First-principles data

Li2CN2 in I4/mmm by r²SCAN → atomic volume 12 Å³/atom; vs measured: volume = 11.78 Å³/atom (diffraction)
niobium (Nb) in No. 229 by PBEsol → atomic volume 17 Å³/atom; vs measured: volume = 18.07 Å³/atom (diffraction)
rock-salt barium sulfide, under 6 GPa by GW (G0W0@PBEsol) → calculated minimum direct energy gap 3.133 eV; vs measured: BaS (NaCl structure, Fm-3m) at ambient pressure: smallest direct gap = 3.94 eV (2 K, at X)
WMo<sub>2</sub>Ru in No. 225 by PBE (remark: without LO-TO splitting) → highest-frequency Γ mode without LO–TO splitting 173 cm-1
Ca2AsCl in R-3m by PBEsol → atomic volume 26 Å³/atom
ZrTa<sub>3</sub>C<sub>4</sub> in No. 47 by PBEsol → bulk modulus 317 GPa
rock-salt scandium monosulfide in No. 225, under 4 GPa by LDA → calculated energy band gap 0.0 eV; vs measured: ScS (Fm-3m) at ambient pressure: band gap = 0 eV (metallic, no gap)
CdH<sub>2</sub>O<sub>2</sub> in No. 164 by PBE+D3(BJ) → directional harmonic mean hole mass ⟨1/m<sub>h</sub>*⟩⁻¹ 1.167 m_e, Hill shear modulus 23.11 GPa, VRH Young's modulus 59.66 GPa, elastic constant C<sub>11</sub> 108.3 GPa, elastic constant C<sub>12</sub> 52.89 GPa
antifluorite lithium sulfide, ε<sub>biax</sub> = -2.4% in the (111) plane by GW (G0W0@PBE) → calculated minimum direct energy gap 6.173 eV
CsAu in Pm-3m, +2.4% biaxial strain in the (110) plane by HSE06@PBE → calculated energy band gap 1.0 eV; vs measured: unstrained CsAu (Pm-3m): optical gap = 2.6 eV (optical absorption)
omega-phase titanium, under 3 GPa by PBE (remark: doubtful: the average over energy may be far from the value at the Fermi level itself, and can even change the other way) → DOS within ~0.2 eV of E<sub>F</sub> 0.939 states/eV per atom
β-cobalt aluminide by r²SCAN → atomic volume 11 Å³/atom